| formula | symmetry | measured | method | computed bandgap energy [eV] |
|---|---|---|---|---|
| cerium platinum hydride CePtH | Cmcm | - | r2SCAN meta-GGA | 0.00 |
| Mg2NbNi3Sb3 | Cc | - | HSE06 hybrid DFT | 0.67 |
| Li2BaGeTe3S | Cm | - | HSE06 hybrid DFT | 1.21 |
| BaSr2I6 | C2/m | - | HSE06 hybrid DFT | 4.44 |
| lawsonite (CaAl2Si2O7(OH)2·H2O) | Cmcm | - | HSE06 hybrid DFT | 7.18 |
| K(H3PO4)(H2PO4) | P2_1/c | - | r2SCAN meta-GGA | 6.38 |
| Cs2MoI4Cl2 | P-1 | - | HSE06 hybrid DFT | 0.33 |
| titanium copper carbide Ti3CuC | Cmcm | - | r2SCAN meta-GGA | 0.00 |
| Rb3(SeO4)F | P-43m | - | HSE06 hybrid DFT | 6.02 |
| Ni5FeO4(BO3)2 | Pmc21 | - | HSE06 hybrid DFT | 1.19 |
| tantalum manganese gallium carbide Ta3MnGa2C2 | P3m1 | - | r2SCAN meta-GGA | 0.00 |
| K4(O2)6Br | Im-3 | - | HSE06 hybrid DFT | 1.46 |
| KNaBeF4 | P21/m | - | HSE06 hybrid DFT | 9.39 |
| C16H24Mn2N2O10 | P-1 | - | r2SCAN+rVV10 | 2.62 |
| C8H10Cl3PTi | P-1 | - | HSE06 hybrid DFT | 3.16 |
| C5H7NO5S | P21/c | - | r2SCAN+rVV10 | 4.77 |
| BaPd(SeO3)2 | C2/c | band gap = 2.15 eV (powder, diffuse reflectance absorption edge) | HSE06 hybrid DFT | 3.41 |
| NH4CH2NS2 | Cc | - | r2SCAN+rVV10 | 2.90 |
| Sr6PS4 | Cmcm | - | r2SCAN+rVV10 | 0.00 |
| Rb3Li2AuF9 | P-3m1 | - | HSE06 hybrid DFT | 2.05 |
| Rb2ZnF6 | Fm-3m | - | r2SCAN meta-GGA | 0.96 |
| Ca2Bi2O2Se3 | C2/m | - | r2SCAN meta-GGA | 1.06 |
| sodium strontium plutonium oxide NaSr2PuO6 | P2_1/c | - | HSE06 hybrid DFT | 3.42 |
| Sn2(OH)2Cl6·5H2O | C2/c | - | HSE06 hybrid DFT | 4.96 |
| Ca3Ac2PuN6 | C2/m | - | HSE06 hybrid DFT | 1.73 |
| thallium beryllium scandium sulfide TlBeScS3 | Cmcm | - | HSE06 hybrid DFT | 2.66 |
| barium tin nitride Ba3SnN | Pm-3m | - | r2SCAN+rVV10 | 0.00 |
| LiMo6Cl13 | P-1 | - | HSE06 hybrid DFT | 3.63 |
| RbLiTeO3·2H2O | P1 | - | HSE06 hybrid DFT | 5.21 |
| GeNb2O6 | Cc | - | HSE06 hybrid DFT | 2.69 |
| Mg2SnN | P63/mmc | - | HSE06 hybrid DFT | 0.00 |
| copper nickel palladium selenide CuNiPdSe4 | Imma | - | r2SCAN meta-GGA | 0.00 |